We ran DFT-PBE on tetragonal BaTiO3 (#99) (biaxial ε∥ = -1.2%, (110) plane) and found that its strain normal to the (110) plane is 0.598 %.
When tetragonal ordered Ge0.75Si0.25 (#115) is calculated with DFT-r2SCAN, the elastic constant C33 is 137.5 GPa, the elastic constant C44 is 71.14 GPa, the Poisson's ratio (Hill average) is 0.201, the Vickers hardness (empirical estimate) is 8.898 GPa, the longitudinal speed of sound in a polycrystal is 5.840 km/s and the transverse speed of sound in a polycrystal is 3.575 km/s.
We ran PET-MAD-S 1.6 (machine-learned potential) on Hg3Se2Te (P3m1) and found that its energy of formation is -0.23 eV per atom.
We ran DFT-PBE on alpha-GeTe (biaxial ε∥ = -0.8%, (0001) plane) and found that its energy relative to the unstrained cell is 1.154 meV/atom and its mean in-plane stress, positive in tension is -0.733 GPa.
We ran DFT-PBE on orthorhombic CaCdPCl (#25) and found that its lattice constant a is 4.407 Å, its lattice constant b is 5.163 Å, its lattice constant c is 4.275 Å, its density is 3.737 g/cm³ and its mean distance to the nearest neighbour is 2.628 Å.
We ran PET-OMAD-S (machine-learned potential) on C15b Laves phase MgCu4Sn (uniaxial [110] strain of -0.75%) and found that its energy relative to the unstrained cell is 0.350 meV/atom and its uniaxial stress, positive in tension is -1.084 GPa.
We ran rigid-ion Morse (force field) on monoclinic barium strontium titanium oxide (Ba2SrTi3O9) (#6) (biaxial ε∥ = +1.6%, (001) plane) (remark: doubtful) and found that its volume is 12.8 Å³ per atom.
When tetragonal Sn2GeSiO8 (#82) is calculated with SevenNet-0 (machine-learned potential), the elastic constant C44 is 25.53 GPa, the Poisson's ratio (Hill average) is 0.389, the longitudinal speed of sound in a polycrystal is 6.206 km/s, the transverse speed of sound in a polycrystal is 2.648 km/s and the elastic Debye temperature is 407.3 K.
When orthorhombic ordered Ge1.5Si1.5N4 (#44) (biaxial ε∥ = +1.5%, (001) plane) is calculated with PBE+D3, the mean electron mass is 0.38 electron masses.
When monoclinic RuNiGeSi (#6) (biaxial ε∥ = -2%, (001) plane) is calculated with DFT (LDA) (remark: doubtful), the density of states within about 0.2 eV of the Fermi level is 0.319 states/eV per atom.
When ZnCr2Se4 (Fd-3m) is calculated with DFT-PBEsol, the net moment is 0.86 μB per atom. Experimentally, it has a saturation moment per atom of 0.82 μB (spinel, in a saturating field, 5 K, magnetometry).
When aluminum nitride (AlN) (biaxial ε∥ = +1.6%, (11-20) plane) is calculated with DFT-PBEsol, the volume is 10.7 Å³ per atom. In the lab, unstrained AlN (P63mc) shows a volume of 10.43 Å³/atom (diffraction).
When ZrSi3O8 (P3m1) is calculated with MACE-MPA-0 (machine-learned potential), the energy of formation is -2.96 eV per atom.
We ran DFT (LDA) on hexagonal NiAg intermetallic (#187) and found that its lowest optical phonon at the zone centre (negative if imaginary) is 102.4 cm⁻¹.
When rhombohedral magnesium zinc tin oxide (MgZnSn2O6) (#146) (biaxial ε∥ = +0.75%, (0001) plane) is calculated with MACE-MPA-0 (machine-learned potential), the volume is 11.9 Å³ per atom.
When cubic perovskite LaGaO3 is calculated with DFT-r2SCAN, the bulk modulus is 205 GPa. Experiment gives LaGaO3 (Pnma) a bulk modulus of 165 GPa (second-order Birch-Murnaghan fit to published V-P data).
We ran DFT-PBEsol on an ultrathin sheet of tin telluride (SnTe5) and found that its density of states within about 0.2 eV of the Fermi level is 0.459 states/eV per atom.
When cubic SrCoO3 is calculated with LAK, the net moment is 0.64 μB per atom. Experiment gives SrCoO3 (Pm-3m) a saturation moment per atom of 0.5 μB (cubic perovskite).
We ran DFT-PBEsol on rock-salt ScN (#225) (uniaxial [110] strain of -2.4%) and found that its density of states within about 0.2 eV of the Fermi level is 0.032 states/eV per atom, its energy relative to the unstrained cell is 8.610 meV/atom and its uniaxial stress, positive in tension is -10.19 GPa.
When trigonal Cd3Be3S5Se (#156) (uniaxial [0001] strain of -1%) is calculated with HSE06@PBE, the theoretical smallest direct gap is 2.716 eV.
When orthorhombic niobium zirconium oxide (Nb3ZrO8) (#65) (biaxial ε∥ = +2.4%, (010) plane) is calculated with SevenNet-l3i5 (machine-learned potential), the energy relative to the unstrained cell is 18.44 meV/atom and the mean in-plane stress, positive in tension is 11.58 GPa.
When rhombohedral potassium bismuth oxide (KBiO2) (#166) (at 7.5 gigapascals) is calculated with HSE06@PBE, the theoretical smallest direct gap is 2.852 eV.
When monoclinic HfO2 (P21/c) (+2.4% biaxial strain in the (001) plane) is calculated with DFT-PBE, the mean electron mass is 1.40 electron masses.
When TiGa2AlP4 (Pm) (on the lattice of InGa2AlP4) is calculated with DFT-PBE, the theoretical band gap is 0.00 eV.